Simulation summary

TaNbC2 (P4/mmm) was studied in PET-OMAD-S (machine-learned potential) (remark: without LO-TO splitting), where its highest phonon wavenumber at q = 0 (without LO–TO splitting) equals 606 cm^-1.
Within MACE-MPA-0 (machine-learned potential), TaRhAl2 (P4/mmm) (remark: without LO-TO splitting) is found to have a highest phonon wavenumber at q = 0 (without LO–TO splitting) of 323 cm^-1.
Within GGA-PBEsol, zinc-blende InP (at a pressure of 2 GPa) (remark: without LO-TO splitting) is found to have a highest phonon wavenumber at q = 0 (without LO–TO splitting) of 307 cm^-1. In the lab, InP (zincblende, F-43m) at ambient pressure shows a highest zone-centre phonon of 308.2 cm⁻¹ (4.2 K, quoted from earlier work).
Within PET-OMAD-S (machine-learned potential), rock-salt ZrC (Fm-3m) (at 3 GPa) (remark: doubtful: the result may have an error that comes from the set-up or the analysis; without LO-TO splitting) is found to have a highest phonon wavenumber at q = 0 (without LO–TO splitting) of 410 cm^-1. Experiment gives ZrC (Fm-3m) at ambient pressure a zone-centre TO phonon of 13 THz, or 434 cm⁻¹ (zone-centre optical mode, TO and LO not distinguished).
Within GGA-PBEsol, Ga3AlP4 (P-4m2) (remark: without LO-TO splitting) is found to have a highest phonon wavenumber at q = 0 (without LO–TO splitting) of 451 cm^-1.
Within GGA-PBEsol, NbRe2 (P-3m1) (remark: without LO-TO splitting) is found to have a highest phonon wavenumber at q = 0 (without LO–TO splitting) of 238 cm^-1.
Within GGA-PBEsol, rutile HfO2 (P42/mnm) (remark: without LO-TO splitting) is found to have a highest phonon wavenumber at q = 0 (without LO–TO splitting) of 791 cm^-1. Experimentally, HfO2 (monoclinic, P21/c) has a highest zone-centre phonon of 774 cm⁻¹ (highest Raman-active mode, Raman spectroscopy).
Ta2Ag (P-3m1) (in the Mo2Ag lattice) was studied in PET-OMat-S (machine-learned potential) (remark: without LO-TO splitting), where its highest phonon wavenumber at q = 0 (without LO–TO splitting) equals 192 cm^-1.
Nb2Si2C3 (I4/mmm) was studied in SevenNet-0 (machine-learned potential) (remark: without LO-TO splitting), where its highest phonon wavenumber at q = 0 (without LO–TO splitting) equals 806 cm^-1.
Within r²SCAN, TaRuCo2 (P4/mmm) (remark: without LO-TO splitting) is found to have a highest phonon wavenumber at q = 0 (without LO–TO splitting) of 241 cm^-1.
V3Co (Pm-3n) (on the lattice of V3Rh) was studied in GGA-PBEsol (remark: without LO-TO splitting), where its highest phonon wavenumber at q = 0 (without LO–TO splitting) equals 339 cm^-1.
Within PET-OMAD-S (machine-learned potential), LiAgSb2 (P4/nmm) (remark: without LO-TO splitting) is found to have a highest phonon wavenumber at q = 0 (without LO–TO splitting) of 214 cm^-1.
MgO (Fm-3m) (+1% biaxial strain in the (111) plane) was studied in GGA-PBEsol (remark: without LO-TO splitting), where its highest phonon wavenumber at q = 0 (without LO–TO splitting) equals 378 cm^-1. In experiments on unstrained MgO (rocksalt, Fm-3m), the highest zone-centre phonon is 396 cm⁻¹ (single crystal, 300 K, infrared spectroscopic ellipsometry).
Within GGA-PBEsol, Ga2AlN3 (I-4m2) (remark: without LO-TO splitting) is found to have a highest phonon wavenumber at q = 0 (without LO–TO splitting) of 735 cm^-1.
Within GGA-PBEsol, InAl3P4 (P-4m2) (remark: without LO-TO splitting) is found to have a highest phonon wavenumber at q = 0 (without LO–TO splitting) of 450 cm^-1.
TiMo3 (Cmmm) was studied in PET-MAD-S 1.6 (machine-learned potential) (remark: without LO-TO splitting), where its highest phonon wavenumber at q = 0 (without LO–TO splitting) equals 237 cm^-1.